DFT results

| compound | symmetry | case | functional | result | lab value |
|---|---|---|---|---|---|
| tetragonal NbTaK$_2$O$_6$ | P4/mmm, tetragonal | at 10 gigapascals | SevenNet-0 (machine-learned potential) | volume 13 Å³ per atom | - |
| B4 magnesium sulphide | - | - | DFT (PBEsol) | hole mass (harmonic mean over directions) 0.678 m_e | - |
| trigonal Ag$_3$Rb$_5$ | P3m1, trigonal | - | PET-OMat-S (machine-learned potential) | volume 59 Å³ per atom | - |
| rhombohedral BiScSe$_2$Te | R3m, rhombohedral | - | PBE+D3(BJ) | lowest optical phonon at the zone centre (negative if imaginary) 46.28 cm⁻¹ | - |
| rhombohedral copper(II) stannate (CuSnO$_3$) | R32, rhombohedral | - | DFT (PBEsol) | density 6.781 g/cm³; mean distance to the nearest neighbour 2.032 Å; lattice constant a 5.231 Å; lattice constant c 14.28 Å; mean distance from the Cu site to its 6 nearest neighbours 2.114 Å | - |
| orthorhombic tridymite (silicon dioxide) | C222$_1$, orthorhombic | biaxial ε$_∥$ = +0.75%, (001) plane | HSE06@PBE | theoretical band gap 7.4 eV | unstrained SiO2 (phase not stated): band gap = 9.0 eV (indirect) |
| trigonal In$_3$PAs$_2$ | P3m1, trigonal | biaxial ε$_∥$ = +3%, (0001) plane | DFT (PBE) | volume 30 Å³ per atom | - |
| rhombohedral Al$_2$PSb | R3m, rhombohedral | biaxial ε$_∥$ = -2%, (0001) plane | DFT (PBE) | theoretical smallest direct gap 0.446 eV | - |
| tetragonal lutetium tantalate (LuTaO$_4$) | P-4m2, tetragonal | at 12 gigapascals | DFT (PBEsol) | lattice constant a 3.479 Å; density 11.30 g/cm³; shortest distance from O to its first shell of neighbours 2.010 Å; change in volume -5.167 % | LuTaO4 (phase not stated) at ambient pressure: density = 9.75 g/cm³ |
| monoclinic Al$_4$InScN$_6$ | Cm, monoclinic | - | HSEsol | theoretical smallest direct gap 4.181 eV | - |
| trigonal MoW$_2$NbS$_8$ | P3m1, trigonal | biaxial ε$_∥$ = +1.6%, (0001) plane | PBE+D3(BJ) | volume 18 Å³ per atom | - |
| AlBi3O6 | R3 | - | SevenNet-l3i5 (machine-learned potential) | elastic constant C44 23.69 GPa; Poisson's ratio (Hill average) 0.424; longitudinal speed of sound in a polycrystal 3.631 km/s; transverse speed of sound in a polycrystal 1.316 km/s; elastic Debye temperature 182.6 K | - |
| cubic Ni$_{20}$Mg$_3$P$_6$ | Fm-3m, cubic | - | DFT (PBE) | largest spin moment on one atom 0.000 μB | - |
| A15 Zr3Au | Pm-3n | -2% biaxial strain in the (110) plane | PET-OMat-S (machine-learned potential) | volume 21 Å³ per atom | unstrained Zr3Au (Pm-3n): volume = 20.64 Å³/atom (diffraction) |
| bronze-phase titania | - | at 2 gigapascals | DFT (PBE) | longest distance from O to its first shell of neighbours 2.148 Å; change in volume -1.087 % | - |
| orthorhombic Co$_2$IrSi$_6$ | Immm, orthorhombic | - | PET-OMat-S (machine-learned potential) | lowest optical phonon at the zone centre (negative if imaginary) 109.2 cm⁻¹ | - |